At the r2SCAN+D4 level, NbMoO$_{4}$ (space group C2/m, no. 12) shows a volume of 11 Å³ per atom.
At the DFT-r2SCAN level, TlReF6 (space group R-3m) shows a volume of 17 Å³ per atom.
At the DFT-r2SCAN level, orthorhombic RbCoNiH6 (space group Imma) shows a volume of 9 Å³ per atom.
At the HSEsol level, RbCu2Br3 (space group Cmcm) shows a volume of 28 Å³ per atom.
According to DFT-r2SCAN, Mn$_{2}$Ni$_{6}$H (space group P$\bar{3}$m1, no. 164) has a volume of 10 Å³ per atom.
At the DFT-r2SCAN level, Mn$_{2}$ReN$_{3}$ (space group P6$_{3}$/mmc, no. 194) shows a volume of 11 Å³ per atom.
At the r2SCAN+D4 level, HfONH (space group P-421m) shows a volume of 9 Å³ per atom.
At the DFT-HSE06 level, NbON (space group P21/c) shows a volume of 13 Å³ per atom.
At the DFT-r2SCAN level, LiZnIn$_{3}$P$_{4}$ (space group P$\bar{4}$m2, no. 115) shows a volume of 22 Å³ per atom.
According to DFT-r2SCAN, La$_{4}$Ga$_{9}$Ge (space group Amm2, no. 38) has a volume of 22 Å³ per atom.
According to r2SCAN+U, As$_{2}$O$_{5}$ (arsenic pentoxide) (space group I2$_{1}$3, no. 199) has a volume of 22 Å³ per atom. Experiment gives As2O5 (P212121) a volume of 12.07 Å³/atom (diffraction).
At the DFT-r2SCAN level, cubic magnesium metasilicate perovskite shows a volume of 8 Å³ per atom. Measurements on MgSiO3 (Pbca) find a volume of 10.40 Å³/atom (diffraction).
At the DFT-PBE level, Rb$_{2}$WO$_{4}$ (rubidium tungstate) (space group Fddd, no. 70) shows a volume of 23 Å³ per atom. Experiment gives Rb2WO4 (C2/m) a volume of 20.38 Å³/atom (diffraction).
At the DFT-r2SCAN level, Be$_{6}$Ti$_{5}$N$_{9}$ (space group R$\bar{3}$m, no. 166) shows a volume of 8 Å³ per atom.
At the DFT-r2SCAN level, Na$_{2}$CdSiS$_{4}$ (space group Pmn2$_{1}$, no. 31) shows a volume of 24 Å³ per atom.
According to r2SCAN+U, Y$_{2}$Cr$_{2}$O$_{7}$ (space group I4$_{1}$/a, no. 88) has a volume of 11 Å³ per atom.
At the DFT-r2SCAN level, MoTc$_{2}$N$_{2}$ (space group R3m, no. 160) shows a volume of 11 Å³ per atom.
At the r2SCAN+rVV10 level, Cs2TeO4 (space group Pnma) shows a volume of 23 Å³ per atom.
According to DFT-r2SCAN, K4BeSb2 (space group R-3m) has a volume of 41 Å³ per atom.
At the DFT-r2SCAN level, Fe$_{3}$GeTe$_{2}$ (FGT) (space group P6$_{3}$/mmc, no. 194) shows a volume of 20 Å³ per atom.
At the DFT-r2SCAN level, Li$_{2}$As (space group Fm$\bar{3}$m, no. 225) shows a volume of 18 Å³ per atom.
At the DFT-PBE level, LaRuP (space group P4/nmm, no. 129) shows a volume of 22 Å³ per atom.
At the DFT-r2SCAN level, CaAuZn$_{2}$Al$_{4}$ (space group P4/mmm, no. 123) shows a volume of 19 Å³ per atom.
According to r2SCAN+rVV10, ordered Cs$_{0.5}$Li$_{0.5}$Br (space group P4/nmm, no. 129) has a volume of 32 Å³ per atom.
According to r2SCAN+rVV10, AgPbOBr (space group P4/nmm, no. 129) has a volume of 26 Å³ per atom.
According to r2SCAN+U, MgVO$_{3}$ (space group Cc, no. 9) has a volume of 10 Å³ per atom. When MgVO3 (Cmmm) is measured, the volume is 13.88 Å³/atom (diffraction).
According to r2SCAN+rVV10, (SCl$_{2}$)(POCl$_{3}$) (space group P$\bar{1}$, no. 2) has a volume of 25 Å³ per atom.
At the r2SCAN+rVV10 level, Ba$_{3}$Nb$_{2}$O$_{8}$ (space group Cm, no. 8) shows a volume of 17 Å³ per atom. In the lab, Ba3Nb2O8 (R-3m) shows a volume of 17.29 Å³/atom (diffraction).
According to r2SCAN+U+rVV10, MnTi2I6 (space group P-31m) has a volume of 34 Å³ per atom.
At the DFT-r2SCAN level, Be2AlF7 (space group C2/m) shows a volume of 14 Å³ per atom.
According to DFT-r2SCAN, Li$_{2}$Nb$_{7}$O$_{11}$ (space group P$\bar{3}$m1, no. 164) has a volume of 12 Å³ per atom.
At the DFT-r2SCAN level, Ba$_{2}$CaOsO$_{6}$ (space group Fm$\bar{3}$m, no. 225) shows a volume of 15 Å³ per atom. Experimentally, it has a volume of 14.60 Å³/atom (diffraction).